| formula | space group | case | experimental value | method | remark | result |
|---|---|---|---|---|---|---|
| PbSiGe2 | R3m | - | - | PBE | - | cell volume per atom 27.2 Å3/atom |
| MnPt5Ni6 | P4/mmm | +2% biaxial strain in the (001) plane, other dimensions held | - | r2SCAN | - | mean distance to the closest neighbouring atom 2.623 Å; d_min(Pt–first shell) 2.632 Å; largest Pt–ligand distance in the first coordination shell 2.771 Å |
| Cu | - | - | shear modulus 46 GPa (fcc), Young's modulus 129.8 GPa (298 K, OFHC grade), C11 168.4 GPa (single crystal, 300 K), C12 123 GPa (fcc, single crystal, 298 K), C44 75.4 GPa (fcc), Poisson's ratio 0.34 (fcc, 298 K) | GFN1-xTB (tight binding) | - | Voigt–Reuss–Hill shear modulus 17.79 GPa; E_VRH 49.33 GPa; elastic modulus C11 86.64 GPa; elastic modulus C12 65.00 GPa; elastic modulus C44 24.83 GPa; VRH Poisson's ratio 0.386 |
| W₃Se₄Te₂ | No. 156 | - | - | rVV10 | - | calculated band gap 0.00 eV |
| LiNbO2 | P63/mmc | at 1.5 GPa | - | LDA | - | electron effective mass 1.59 m_0 |
| WTaN₂ | No. 187 | - | - | PBE | - | E_f -0.79 eV per atom |
| InBAl₂As₄ | No. 6 | - | - | rev-vdW-DF2 | doubtful | electron effective mass 0.25 m_0 |
| VN | No. 194 | (0001) biaxial strain, ε∥ = +1%, ε⊥ = 0 | - | GFN1-xTB (tight binding) | - | softest optical mode frequency at q = 0 (negative if unstable) 185.9 cm^-1 |
| MgS | No. 186 | +2.4% (0001) biaxial strain | - | WC | - | calculated minimum direct band gap 3.116 eV |
| W₂TaTi | No. 35 | - | - | PET-OMat-S (machine-learned potential) | without LO-TO splitting | highest phonon wavenumber at q = 0 (without LO–TO splitting) 203 cm^-1 |
| Au | - | - | volume 16.88 Å³/atom (293 K, diffraction) | MS2 | - | cell volume per atom 16.9 Å3/atom |
| Al₂GaBN₄ | No. 6 | at 12 GPa | - | HSE06@PBE | - | calculated band gap 4.93 eV |
| NbHfN₂ | No. 174 | - | - | PET-OMat-S (machine-learned potential) | - | elastic modulus C44 150.1 GPa; VRH Poisson's ratio 0.261; isotropic aggregate VP 6.618 km/s; transverse elastic wave velocity in the polycrystal 3.763 km/s; Debye temperature from elastic wave velocities 540.8 K |
| VTa₃O₁₀ | No. 6 | - | - | MACE-MPA-0+D3(BJ) (machine-learned potential) | without LO-TO splitting | highest phonon wavenumber at q = 0 (without LO–TO splitting) 916 cm^-1 |
| GaIn₃Se₃S | No. 156 | -1.5% (0001) biaxial strain | - | LDA | - | calculated band gap 0.62 eV |
| ZnCdBeSe₃ | No. 156 | - | - | PBEsol | - | hole conductivity effective mass (directional harmonic mean) 0.303 m_0; Voigt–Reuss–Hill shear modulus 25.25 GPa; E_VRH 66.71 GPa; elastic modulus C11 94.23 GPa; elastic modulus C12 41.63 GPa |
| Cs2BaPbBr6 | P4/mmm | - | - | MACE-MPA-0+D3(BJ) (machine-learned potential) | without LO-TO splitting | highest phonon wavenumber at q = 0 (without LO–TO splitting) 176 cm^-1 |
| SnGeSeTe | No. 26 | -1% (100) biaxial strain | - | r2SCAN+rVV10 | - | electron effective mass 0.22 m_0 |
| ZnTe | P6422 | - | - | PBEsol | - | softest optical mode frequency at q = 0 (negative if unstable) 50.10 cm^-1 |
| WMoO₄ | No. 7 | - | - | PBE | - | E_f -1.64 eV per atom |
| SnC | No. 156 | - | - | HSE06@PBE | - | calculated minimum direct band gap 1.396 eV |
| InAlSeTe | P3m1 | - | - | HSE06@PBE | - | calculated band gap 1.00 eV |
| Zn₂SSe | No. 156 | [0001] axis strained uniaxially by -2.25% | - | PBEsol | - | calculated band gap 1.57 eV |
| ZnCuO₂ | No. 156 | cell parameters taken from CdZnO₂ | - | PBE | doubtful: a control may not isolate what it is meant to, or may not be quite as described | mean distance to the closest neighbouring atom 2.010 Å; average Cu-site bond length (4 nearest neighbors) 2.060 Å |
| CrWO₆ | - | two-dimensional crystal, +1% in-plane biaxial strain | - | PBE | - | mean distance to the closest neighbouring atom 1.727 Å; vertical distance between the top and bottom atoms 6.123 Å; d_min(Cr–first shell) 1.576 Å; largest Cr–ligand distance in the first coordination shell 1.600 Å |
| bixbyite Y₂O₃ | - | -1.2% (001) biaxial strain | - | r2SCAN | - | electron effective mass 0.55 m_0 |
| Ga₂Sr | No. 191 | uniaxial strain ∥ [11̄00]: -4.5%, transverse dimensions constant | - | PBEsol | doubtful | E_strain 22.23 meV/atom |
| TaTi3O8 | C222 | - | - | PBE | - | density ρ 5.163 g/cm³; mean distance to the closest neighbouring atom 1.972 Å; lattice parameter a 5.473 Å; unit cell dimension b 9.713 Å; lattice parameter c 5.475 Å; average Ta-site bond length (6 nearest neighbors) 1.994 Å |
| 2H-SiC | - | wurtzite starting geometry | - | PET-OMAD-S (machine-learned potential) | - | total-energy difference E − E_R3m 4.44 meV/atom |
| AlGaInP₃ | No. 156 | [11̄00] axis strained uniaxially by -0.75% | - | PBE | - | E_strain 0.456 meV/atom; σ (uniaxial, tension positive) -0.815 GPa |
| cubic K2ReBr6 | Fm-3m | +2% biaxial strain in the (111) plane | unstrained K2ReBr6 (Fm-3m): volume 31.65 Å³/atom (diffraction) | MACE-MPA-0 (machine-learned potential) | not the ground state | cell volume per atom 35.1 Å3/atom |
| Cs₂ClBr | No. 166 | - | - | PET-MAD-S 1.6+D3(BJ) (machine-learned potential) | - | cell volume per atom 44.5 Å3/atom |